Simulation summary

BaTeSe (space group Fmmm, no. 69), +1% biaxial strain in the (010) plane, other dimensions held
functional: PBEsol
E(ε) − E(0): 1.628 meV/atom
avg. in-plane stress (+ = tension): 0.927 GPa

TiSiN2O (space group P21, no. 4)
functional: PW91
theoretical direct band gap: 2.455 eV

rock-salt barium oxide
functional: PBE
remark: doubtful
εs: 114.5
expt.: static permittivity 34 (at 248 and 333 K, 600 MHz)

HfTaAl2 (space group P3m1, no. 156)
functional: PBE
volume per atom: 18.5 Å³/atom

ZrGeSi4N8 (space group I-4, no. 82)
functional: PBE
formation energy from the elements: -0.76 eV per atom

ZrIr3Si3Ge (space group Pm)
functional: r2SCAN
theoretical bandgap: 0.00 eV

Heusler MnNi2Ge, at 2.5 GPa
functional: LDA
volume per atom: 11.2 Å³/atom

ordered GeS0.5Se1.5 (space group C2, no. 5), -1.6% uniaxial strain along [001]
functional: HSE06@PBE
theoretical bandgap: 2.56 eV

Ba2Fe2OS2F2 (space group I4/mmm, no. 139), -1.2% uniaxial strain along [001]
functional: PBEsol
maximum local spin moment: 3.292 μB
E(ε) − E(0): 0.730 meV/atom
uniaxial stress (tension positive): -0.983 GPa

alpha-TeVO4 (space group P21/c, no. 14), +1.5% uniaxial strain along [100]
functional: PBE
cell parameter a: 5.199 angstrom
b-axis lattice constant: 4.992 angstrom
unit cell dimension c: 12.74 angstrom
calculated density: 5.090 g/cc
⟨dNN⟩: 1.864 angstrom
distance from vanadium to the closest atom in its first coordination shell: 1.716 angstrom
expt.: TeVO4 (beta, monoclinic, P21/c): a = 4.392, b = 13.515 Å (single crystal, 10 K, single-crystal neutron diffraction, on the paper's own axes)

ordered AlSe0.5S0.5, 2D sheet, on the lattice of Ga2SeS
functional: r2SCAN
electron affinity: 3.86 eV

HfFeCoNi (space group Pmm2)
functional: r2SCAN
magnetic moment: 0.97 μB/atom